DFT results

formula  symmetry  case  method  remark  result  measured
TiMoNiRu$_5$  Pmm2, orthorhombic  -  PET-OMat-S (machine-learned potential)  without LO-TO splitting  maximum zone-center phonon frequency (no LO-TO splitting) 220 1/cm  -
hexalithium uranate  R$\bar{3}$m, rhombohedral  +2% uniaxial strain along [1-100]  DFT (PBEsol)  -  average volume per atom 11.5 A^3/atom  unstrained Li6UO6 (R-3m): volume = 11.35 Å³/atom (diffraction)
Co$_2$WAl$_2$  I4/mmm, tetragonal  -  DFT (PBEsol)  -  average volume per atom 13.2 A^3/atom  -
Rb$_4$AgI$_5$  Immm, orthorhombic  on the lattice of Rb4KI5  DFT (PBEsol)  -  average nearest-neighbor distance 3.489 Å; average distance from the Ag site to its 6 nearest neighbors 3.349 Å  -
ScInGe  Cmcm, orthorhombic  -  SOGGA  -  computed band gap E$_g$ 0.00 eV  -
Pt6Mn5Fe  C2/m  -  r2SCAN meta-GGA  not the ground state  magnetization M 2.13 Bohr magnetons per atom  -
rock-salt cerium monosulfide  -  -  PET-OMat-S (machine-learned potential)  -  Hill-averaged shear modulus G$_H$ 40.87 GPa; VRH Young's modulus 103.4 GPa; second-order elastic constant C$_{11}$ 205.9 GPa; second-order elastic constant C$_{12}$ 6.95 GPa; second-order elastic constant C$_{44}$ 20.29 GPa; polycrystalline Poisson's ratio ν (Hill average) 0.265  -
MnRhCl$_6$  C2, monoclinic  spins up-up-down  r²SCAN+rVV10  -  maximum atom-resolved spin moment 3.849 μB; energy relative to the ferromagnetically initialized state 0.723 meV per Mn atom  -
Pb$_2$Ti$_3$O$_8$  C2/m, monoclinic  -  HLE16  -  m$_e$* 1.94 mₑ  -
C$_9$H$_6$AuClN$_3$PS$_3$  P$\bar{1}$, triclinic  at 2 GPa  DFT-LDA  doubtful  m$_e$* 3.80 mₑ  -
AuInSTe  R3m, rhombohedral  -  PET-OMat-S (machine-learned potential)  -  Hill-averaged shear modulus G$_H$ 6.73 GPa; VRH Young's modulus 19.24 GPa; second-order elastic constant C$_{11}$ 61.07 GPa; second-order elastic constant C$_{12}$ 50.50 GPa; second-order elastic constant C$_{13}$ 34.07 GPa; second-order elastic constant C$_{33}$ 59.16 GPa  -
WPt$_2$Co  Cmcm, orthorhombic  at 6 GPa  DFT (PBEsol)  -  average volume per atom 13.6 A^3/atom  -
YSn$_2$  Cmcm, orthorhombic  +2.4% biaxial strain in the (001) plane  DFT-LDA  -  average volume per atom 25.6 A^3/atom  -
Sc$_3$Ga  Pm$\bar{3}$m, cubic  -  MACE-MPA-0 (machine-learned potential)  -  average volume per atom 21.3 A^3/atom  -
LaYAl$_2$O$_6$  Imm2, orthorhombic  at 6 GPa  LAK  -  m$_e$* 0.74 mₑ  -
TiTaFePt  F$\bar{4}$3m, cubic  -  r2SCAN meta-GGA  -  formation energy from the elements -0.37 eV/atom  -